DFT results

Crystal  Symmetry  Case  Theory  Result  expt.
rhombohedral actinium iridium telluride Ac2IrTe  R-3m, #166  Ir-193 Moessbauer spectrometry  r2SCAN+rVV10  Ir Mössbauer isomer shift with respect to iridium metal 3.28 mm/s  -
triclinic lanthanum magnesium molybdenum oxide La4MgMo2O12  P-1, #2  -  r2SCAN+U  oxygen 2p occupation number per atom 4.8; VBM-referenced center of mass of the occupied O 2p partial DOS -3.32 eV  -
hexagonal Y-Zn-Sn compound YZnSn  P63/mmc, #194  -  r²SCAN  imaginary part of the interband dielectric function at 3 eV 15; imaginary part of the interband dielectric function at 5 eV 8.2  -
monoclinic C12H18IN  P21, #4  -  HSE06  calculated bandgap energy 4.47 eV  -
monoclinic Na3VBO7P  P21/m, #11  -  r2SCAN+U  B–O nearest-neighbor distance 1.33 Å; P–O nearest-neighbor distance 1.53 Å; V–O nearest-neighbor distance 1.93 Å; Na–O nearest-neighbor distance 2.23 Å  -
hexagonal Zr-Ti-Pt compound Zr3Ti2Pt3  P63/mcm, #193  -  r²SCAN  magnitude of the Ti spin magnetic moment with spin-orbit coupling 0.34 μ_B  -
monoclinic MnLi2P2O7  P21/c, #14  -  r2SCAN+U  manganese 3d occupation number per atom 5.2; VBM-referenced center of mass of the occupied Mn 3d partial DOS -1.91 eV; phosphorus 3p occupation number per atom 1.1; VBM-referenced center of mass of the occupied P 3p partial DOS -6.32 eV; oxygen 2p occupation number per atom 5.1; VBM-referenced center of mass of the occupied O 2p partial DOS -3.98 eV  -
orthorhombic magnesium iron germanide MgFe6Ge6  Immm, #71  -  r²SCAN  cell volume per atom 13.9 Å3/atom  MgFe6Ge6 (P6/mmm): volume 13.76 Å³/atom (diffraction)
cubic La-Cu-Ag-In compound LaCuAgIn  F-43m, #216  -  r²SCAN  Fermi-level density of states 0.35 per eV per atom  -
triclinic C17H14BrNO4  P-1, #2  -  r2SCAN+rVV10  energy offset between the first and second valence bands 0.03 eV  -
tetragonal Pd-Au-Sn compound PdAuSn4  P4/mmm, #123  -  r²SCAN  unscreened Drude plasma energy 6.77 eV; minimum unscreened plasma energy over polarizations 6.71 eV; energy of the lowest plasmon mode 13.04 eV; negative of the ratio of the real to the imaginary part of the permittivity at 633 nm 1.1; total solar absorptance of an opaque surface 27 %; light transmittance τv of a 10 nm layer 25 %  -
orthorhombic Ba-Ag-Sn compound Ba3Ag4Sn4  Immm, #71  -  r²SCAN  ρλ figure of merit along the worst transport axis 37.7 ×10⁻¹⁶ Ω m²  -
tetragonal Th-Ga compound Th2Ga  I4/mcm, #140  -  r²SCAN  cell volume per atom 27.8 Å3/atom  volume 27.75 Å³/atom (diffraction)
orthorhombic AgTaO5Se  Pbcm, #57  -  r²SCAN  CBM effective mass 1.00 mₑ  -
monoclinic strontium silver nitride Sr6Ag3N  P21/c, #14  -  r²SCAN  silver 4d occupation number per atom 9.9; Ag 4d-band center vs. EF (occupied states) -4.93 eV; nitrogen 2p occupation number per atom 4.9; N 2p-band center vs. EF (occupied states) -2.07 eV  -
tetragonal Fr-In-Ga compound Fr3InGa8  I-4m2, #119  -  r²SCAN  indium 5s occupation number per atom 1.1; VBM-referenced center of mass of the occupied In 5s partial DOS -5.64 eV; indium 5p occupation number per atom 2.2; VBM-referenced center of mass of the occupied In 5p partial DOS -2.49 eV; gallium 4s occupation number per atom 1.1; VBM-referenced center of mass of the occupied Ga 4s partial DOS -5.91 eV  -
hexagonal V-Mn-Ga compound VMnGa  P63/mmc, #194  -  r²SCAN  absorptive part ε2 of the interband dielectric function averaged from 800 to 2500 nm 19  -
monoclinic sodium silver chloride Na2Ag3Cl8  C2/m, #12  -  HSE06  maximum magnitude of the atomic-sphere moment μ(Ag) 0.43 μ_B; maximum magnitude of the atomic-sphere moment μ(Cl) 0.24 μ_B  -
tetragonal strontium zinc fluoride SrZnF4  I41/a, #88  -  r²SCAN  unsigned quadrupole coupling constant (QCC) of Zn 8.17 MHz; highest Zn NQR frequency 2.45 MHz; Vzz at the F nucleus 7.08 ×10²¹ V/m²; EFG asymmetry parameter η at the F site 0.15  -
α-Ir2NdSi2  -  -  r²SCAN  formation energy per atom -1.14 eV/atom  -
NaLiCe2S4  Imma  -  r²SCAN  spacing between the uppermost valence band and the next one of like spin 0.00 eV; splitting between the highest spin-up and highest spin-down valence states 2.15 eV  -
delafossite ScCuO2  R-3m, #166  -  r²SCAN  average atomic basin volume of copper from Bader analysis 16.3 Å^3; average atomic basin volume of scandium from Bader analysis 8.4 Å^3; average atomic basin volume of oxygen from Bader analysis 13.1 Å^3  -
tetragonal calcium rhodium palladium germanide CaRhPdGe2  I-4m2, #119  -  r²SCAN  cell volume per atom 18.2 Å3/atom  -
rhombohedral sodium scandium neptunium selenide Na4Sc3NpSe8  R-3m, #166  -  r2SCAN shifted to the HSE06 gap  ordinary index no at 589 nm (E ⊥ c) 2.93; n (E ∥ c, λ = 589 nm) 2.45  -